First-principles data

PBEsol predicts that HfNbTi2O8 (Cm) (+0.75% biaxial strain in the (001) plane) has a cell volume per atom of 13.1 A^3/atom.
PBEsol predicts that tin dioxide (Fd-3m) (remark: doubtful) has a frequency of the lowest Γ-point optical mode (negative values denote imaginary frequencies) of -124.8 cm-1.
PBEsol gives Co1 Ti1 Zn2 (P4/mmm) a heat of formation of -0.10 eV per atom.
r2SCAN+rVV10 predicts that Mo3 Se2 Te6 W1 (P3m1) (+1.2% isotropic strain within the (0001) plane) has a cell volume per atom of 24.8 A^3/atom.
PBE0@PBE predicts that Hg2 Te3 Zn1 (C2) (under uniaxial strain of +0.5% in the [001] direction) has a calculated smallest direct gap of 1.750 eV.
LDA gives Al6 As1 P5 (C222) a heat of formation of -0.61 eV per atom.
r2SCAN predicts that Nb1 Se1 Te1 (P3m1) (remark: doubtful: it includes the strain energy of another functional's geometry) has a heat of formation of -0.70 eV per atom.
PBE gives Hf1 O6 Pb2 Zr1 (I4/m) a heat of formation of -2.53 eV per atom.
LDA predicts that B1 cadmium selenide has a Poisson's ratio (Hill) of 0.314, a longitudinal acoustic velocity (polycrystalline average) of 4.105 km/s, a polycrystalline transverse sound velocity of 2.139 km/s and a Θ_D (elastic) of 256.3 K. As measured, CdSe (P63mc) has a Poisson's ratio of 0.38 (polycrystal, 295 K, from pulse-echo speeds of sound), a longitudinal speed of sound of 3.86 km/s (single crystal, 300 K, piezoelectrically active mode) and a Debye temperature of 181 K. As measured, CdSe (hexagonal, class 6mm, P63mc) has a transverse speed of sound of 1540 m/s (piezoelectrically stiffened shear mode v4D).
PBEsol gives Co1 Pt2 Rh1 (C2/m) (under uniaxial strain of +2% in the [001] direction) a cell volume per atom of 13.9 A^3/atom.
PET-OMat-S (machine-learned potential) predicts that corundum-type vanadium sesquioxide (R-3c) (uniaxially strained by +3% along [0001], zero transverse strain) (remark: doubtful: it relaxed to a cell whose proportions differ from the given one's by over 8%) has a strain-induced change in total energy of 7.793 meV/atom and an applied uniaxial stress (σ > 0 for tension) of 7.785 GPa.
PET-OMat-S (machine-learned potential) gives B4 Co1 Fe2 Mn1 (Pm) a frequency of the lowest Γ-point optical mode (negative values denote imaginary frequencies) of 196.4 cm-1.
PBEsol gives C1 Hf4 N3 (Pm-3m) (under an applied pressure of 7.5 GPa) a lattice constant a of 4.490 Å, a mass density of 14.09 g/cm³, an avg. NN distance r_NN of 2.245 Å and a Hf-site bond length averaged over the 6 nearest neighbours of 2.245 Å.
HSE06 predicts that Bi1 Fe2 O6 Ti1 (R3) (under an applied pressure of 1.5 GPa) (remark: not the ground state) has a net spin moment of 0.90 μB/atom.
RPBE predicts that NiAs-type platinum monobismuthide has a mean density of states in a window of roughly ±0.2 eV centred on E_F of 0.461 states/eV per atom and an average electron speed at the Fermi level of 9.018 10⁵ m/s.
r2SCAN predicts that lutetium niobate (I41/amd) (cell parameters taken from DyNbO4) has a calculated smallest direct gap of 4.489 eV.
PBE+D3(BJ) predicts that TaNbS2Te2 (P-6m2) has a heat of formation of -0.74 eV per atom.
WC predicts that Au1 Mn3 Zn2 (Cmmm) has a net spin moment of 1.62 μB/atom.
PBEsol predicts that C3 Ge4 Si3 (R3m) (under an applied pressure of 1.5 GPa) has a mean density of states in a window of roughly ±0.2 eV centred on E_F of 0.266 states/eV per atom.
PBE gives Li4SrSe2Br2 (P4/mmm) (+1.5% uniaxial strain along [110]) a cell volume per atom of 26.3 A^3/atom.
PBEsol predicts that rock-salt lithium chloride (under uniaxial strain of -1.6% in the [001] direction) has a static dielectric constant ε_0 of 11.3. Experiment gives unstrained LiCl (Fm-3m) a static permittivity of 11.05 (static).
rev-vdW-DF2 predicts that B3 Ga1 N2 P2 (P3m1) (cell parameters taken from AlB3N2P2) has a harmonic mean of the directional hole effective masses of 1.061 m₀.
WC predicts that ZrMg (P4/mmm) (on the lattice of PdMg) has a mean density of states in a window of roughly ±0.2 eV centred on E_F of 0.571 states/eV per atom, an average electron speed at the Fermi level of 4.396 10⁵ m/s, a c11 of 245.3 GPa, a c12 of 155.3 GPa, a c13 of 203.4 GPa and a c33 of 190.7 GPa.
MACE-MPA-0 (machine-learned potential) gives Al1 As2 Ga3 P2 (Amm2) a cell volume per atom of 22.2 A^3/atom.
PBEsol predicts that barium sulfide (Fm-3m) (cell parameters taken from PbS) has a double refraction (n_e − n_o) of 0.000.
PET-OMat-S (machine-learned potential) predicts that Ca2 Hg1 Sb1 (Fm-3m) (+1% isotropic strain within the (111) plane) has a cell volume per atom of 28.6 A^3/atom.
rev-vdW-DF2 gives Mo2 Se3 Te5 W2 (Pm) ([100], [010] shear strain component = +3.38%) a mean density of states in a window of roughly ±0.4 eV centred on E_F of 0.304 states/eV per atom.
LDA gives Co4 Ge1 Hg1 Mn2 (R-3m) a cell volume per atom of 11.6 A^3/atom.
LDA predicts that Al1 As1 Ga1 Sb1 (Pmm2) has a cell volume per atom of 25.1 A^3/atom.
PBEsol gives TiZrC2 (R-3m) a mass density of 5.980 g/cm³, an avg. NN distance r_NN of 2.234 Å, a lattice constant a of 3.182 Å, a lattice constant c of 30.99 Å and a Ti-site bond length averaged over the 6 nearest neighbours of 2.198 Å.
r2SCAN gives Mo1 N6 Ti2 V3 (P3m1) a calculated energy band gap of 0.00 eV.
MACE-MPA-0 (machine-learned potential) gives rock-salt cesium chloride (Fm-3m) (remark: without LO-TO splitting) a highest optical phonon frequency at Γ of 101 cm-1. As measured, CsCl (Pm-3m) has a highest zone-centre phonon of 101 cm⁻¹ (film, far-infrared transmission).